Calculated properties

| Formula | Space group | System | measured | Theory | Remark | Result |
|---|---|---|---|---|---|---|
| rhombohedral InGaPAs | R3m, #160 | -2.4% biaxial strain in the (0001) plane | - | DFT-HSE06 | - | theoretical band gap Eg 0.94 eV |
| rhombohedral Co4GeSi3 | R3, #146 | -3% biaxial strain in the (10-10) plane | - | DFT-PBEsol | - | ΔE vs. the undeformed cell 27.47 meV/atom; average of the two in-plane principal stresses (tension taken as positive) -13.95 GPa |
| monoclinic SiS2 | P21/c, #14 | +1% biaxial strain in the (100) plane | unstrained SiS2 (bulk chain structure of edge-sharing tetrahedra, Ibam): highest zone-centre phonon 630 cm⁻¹ (Raman) | PBE+D3(BJ) | without LO-TO splitting | highest Γ-point phonon frequency 589 1/cm |
| monoclinic gallium aluminum arsenide GaAlAs2 | Cm, #8 | -0.8% biaxial strain in the (100) plane | - | DFT-PBEsol | - | lattice constant a 14.93 angstrom; b lattice parameter 3.983 angstrom; cell length c 6.884 angstrom; mass density 4.507 g/cm³; average nearest-neighbor distance 2.446 angstrom; shortest Al–neighbor distance in the first coordination shell 2.443 angstrom |
| cubic scandium indium nitride Sc3InN4 | Pm-3m, #221 | -2.4% biaxial strain in the (001) plane | - | DFT-PBE | doubtful: the gap is so narrow that the bands may be inverted | hole effective mass mh* harmonically averaged over directions 0.525 m₀ |
| rhombohedral indium gallium aluminum phosphide In2GaAlP4 | R3m, #160 | - | - | vdW-DF2 | - | conduction-band effective mass 0.10 m₀ |
| monoclinic tin molybdenum sulfide SnMoS4 | P2/m, #10 | - | - | vdW-DF | - | density of states N(E) averaged over approximately EF ± 0.2 eV 0.366 states/eV per atom |
| Mg4S3Te | Pm | +2.25% uniaxial strain along [010], other dimensions held | - | DFT-r2SCAN | - | hole effective mass mh* harmonically averaged over directions 0.740 m₀; ΔE vs. the undeformed cell 3.165 meV/atom; σ_uniaxial (tensile > 0) 1.774 GPa |
| orthorhombic SnGe3O8 | Cmmm, #65 | -3% uniaxial strain along [001] | - | DFT-PBEsol | - | theoretical band gap Eg 0.85 eV |
| monoclinic BiSbSe3 | P21/m, #11 | - | - | PBE+D3(BJ) | doubtful | shear modulus (VRH average) 23.78 GPa; E_VRH 58.71 GPa; Poisson's ratio (Voigt–Reuss–Hill average) 0.235 |
| monoclinic indium gallium oxide InGaO3 | C2/m, #12 | - | band gap 3.3 eV (β-Ga2O3 type, approximate) | DFT-r2SCAN | - | theoretical band gap Eg 2.17 eV |
| orthorhombic PdNi3 intermetallic | Cmmm, #65 | - | - | DFT-PBE | - | polycrystalline P-wave velocity 5.518 km s⁻¹; isotropic aggregate VS 2.916 km s⁻¹; Debye temperature derived from elastic moduli 422.1 K |